Simulation summary

| Formula | Space group | Method | Formation energy from the elements [eV per atom] | experiment |
|---|---|---|---|---|
| Ba2PtCu | R3m | optB86b-vdW | -0.46 | - |
| MgCu$_2$Ga$_3$ | P4/mmm, tetragonal | r2SCAN | -0.02 | - |
| FeCo$_6$Ga$_5$ | Cmmm, orthorhombic | r2SCAN | -0.19 | - |
| Li$_2$Sr$_2$Nb$_3$O$_{10}$ | I4/mmm, tetragonal | r²SCAN+rVV10 | -3.03 | - |
| Y$_2$GaS | Cmcm, orthorhombic | HSE06 | -1.49 | - |
| ScRhTe | F$\bar{4}$3m, cubic | HSE06 | -1.36 | - |
| Ti$_2$VO$_6$ | P4$_2$/mnm, tetragonal | r²SCAN+U | -3.00 | - |
| Cd$_3$BeTe$_4$ | P$\bar{4}$3m, cubic | HSEsol | -0.50 | - |
| Pd$_{12}$Cu$_6$Sb | R$\bar{3}$, rhombohedral | r²SCAN+rVV10 | -0.15 | - |
| MgTiFeRu2Rh3B2 | P2/m | r2SCAN | -0.53 | - |
| hexagonal La$_2$O$_3$ | - | r²SCANh | -3.71 | formation enthalpy = -1792 kJ/mol (powder, 298.15 K, assessed combustion and solution calorimetry) |
| Ge$_3$Te$_4$ | R$\bar{3}$m, rhombohedral | rev-vdW-DF2 | -0.06 | - |